Calculated properties

We ran PET-MAD-S 1.6 (machine-learned potential) on Hg₂SSe (#186) and found that its volume is 27.9 Å³/atom.
When In₂SbAs (#115) is calculated with LAK, the volume is 33.7 Å³/atom.
When CdI2-type hafnium disulfide is calculated with MACE-MPA-0+D3(BJ) (machine-learned potential), the volume is 21.6 Å³/atom.
When Pb₃SeTe₂ (#139) is calculated with MACE-MPA-0 (machine-learned potential), the volume is 33.7 Å³/atom.
We ran MACE-MPA-0 (machine-learned potential) on LiY₃S₃Te₂ (#189) and found that its volume is 39.2 Å³/atom.
We ran PBE on AlGa2BP4 (P-42m) and found that its volume is 18.4 Å³/atom.
We ran WC on Sn₂SbCl (#166) and found that its volume is 29.0 Å³/atom.
When Ir₂PdNi₃Si₃ (#38) is calculated with PBEsol, the volume is 12.2 Å³/atom.
We ran Stillinger-Weber (force field) on Zn5SSe4 (R3m) and found that its volume is 22.2 Å³/atom.
When rock-salt barium selenide (#225) is calculated with PBEsol, the volume is 35.4 Å³/atom. In experiments on BaSe (Fm-3m), the volume is 35.94 Å³/atom (diffraction).
When Li₂AgSn (#225) is calculated with PBE, the volume is 17.5 Å³/atom. When it is measured, the volume is 17.68 Å³/atom (diffraction).
When TiGeSi (#22) is calculated with SevenNet-l3i5 (machine-learned potential), the volume is 15.0 Å³/atom.